Computed values

## NiAuSn$_{8}$ in #21, +1% equibiaxial strain in (001)
MACE-MPA-0 (machine-learned potential) results
volume: 25.0 Å³/atom

## rutile-type iron difluoride
SevenNet-0 (machine-learned potential) results
volume: 12.8 Å³/atom
experiment: volume = 12.17 Å³/atom (diffraction)

## zinc-blende BeS in F-43m
DFT (r2SCAN) results
remark: doubtful: the result may have an error that comes from the set-up or the analysis
mean electron mass: 0.36 m_e

## In$_{3}$NTe$_{3}$ in #189
DFT (LDA) results
density of states within about 0.2 eV of the Fermi level: 0.567 states/eV per atom

## NaCu$_{3}$O$_{2}$ in #166, external pressure of 5 GPa
hybrid DFT (HSE06) results
calculated band gap: 2.80 eV

## Ni$_{4}$Cd$_{2}$Si$_{7}$ in #12
DFT-PBE results
net moment: 0.00 μB/atom

## SnSi$_{3}$ in #156, under uniaxial strain of +3.6% in the [1$\bar{1}$00] direction, other dimensions fixed
hybrid DFT (HSE06) results
calculated band gap: 0.29 eV

## Ba$_{2}$Hf$_{2}$N$_{3}$F$_{3}$ in #115
PET-MAD-S 1.6+D3(BJ) (machine-learned potential) results
energy of formation: -2.66 eV/atom

## MgAgAs-type ErNiSb, -2.25% equibiaxial strain in (001)
DFT (r2SCAN) results
mean Fermi velocity: 0.188 10⁵ m/s
spin polarisation near the Fermi level: -98.88 %
largest spin moment on one atom: 2.892 μB

## HfSnO$_{4}$ in #115
HSE06@PBE results
calculated smallest direct gap: 3.666 eV

## K$_{2}$LiOs$_{2}$O$_{6}$ in #148, uniaxial [0001] strain of -1.6%
DFT-PBE results
largest spin moment on one atom: 0.371 μB
energy relative to the unstrained cell: 1.492 meV/atom
uniaxial stress, positive in tension: -1.798 GPa

## cubic perovskite GeTiO$_{3}$
DFT-PBEsol results
lowest optical phonon at the zone centre (negative if imaginary): -242.5 cm⁻¹
mean electronic relative permittivity: 9.740
long-wavelength refractive index (mean over directions): 3.121
birefringence (extraordinary less ordinary index): 0.000